## LaNiNH in #47
r2SCAN results
net magnetic moment μ: 0.00 μB/atom

## La2ZnO4 in #139
r2SCAN results
density ρ: 6.99 g/cm³
cohesive energy per atom: 5.98 eV/atom

## PbMg3Se4 in #221
r²SCAN+rVV10 results
ΔH_f: -1.15 eV/atom

## HgScO2 in #166
r²SCAN+rVV10, for the best-conducting or the mean polarisation results
photon energy at which the interband ε_2 reaches 1 for the best-conducting or the mean polarization: 2.31 eV
energy of the first plasmon for the polarisation of highest conductivity or averaged over polarisations: 1.38 eV

## B6Bi in #221
r2SCAN results
density ρ: 6.08 g/cm³
formation energy with respect to competing phases: 371 meV per atom
cohesive energy per atom: 5.26 eV/atom
N(E_F): 0.28 per eV per atom

## MgZnMo3N5 in Pmm2, no spin
r2SCAN results
mean atomic volume: 9.8 Å³ per atom

## ZrFeAl5 in #123
r2SCAN results
net magnetic moment μ: 0.00 μB/atom

## ZrNI in #119
r²SCAN+rVV10 results
frequency of the lowest-lying optical mode: 23 cm⁻¹
highest Γ-point phonon frequency including LO–TO splitting: 645 cm⁻¹

## Na2Ge2Se5 in #63
HSE06 results
theoretical band gap E_g: 2.61 eV

## Ba2UO4Se2 in #12
HSE06 results
theoretical band gap E_g: 0.00 eV

## AgReO4 in #88, element: O
r²SCAN, with a core hole results
mean O 1s core-level binding energy from core-hole calculations: 529.17 eV
range of O 1s core-level binding energies across sites: 0.00 eV

## Mg2RuZn in #225
r2SCAN results
mean atomic volume: 15.5 Å³ per atom

## Sb2TeSe2 in #8
rev-vdW-DF2 results
mean atomic volume: 30.1 Å³ per atom
measured: Sb2TeSe2 (R3m): volume = 28.79 Å³/atom (diffraction)

## KMg2Zn2P3 in #166
HSE06 results
theoretical band gap E_g: 0.94 eV

## LiRh2Sn in Fm-3m
r2SCAN results
density ρ: 9.50 g/cm³
formation energy with respect to competing phases: -135 meV per atom
cohesive energy per atom: 4.52 eV/atom
N(E_F): 0.30 per eV per atom

## scheelite-type ErNbO4
r2SCAN results
density ρ: 7.45 g/cm³
formation energy with respect to competing phases: -105 meV per atom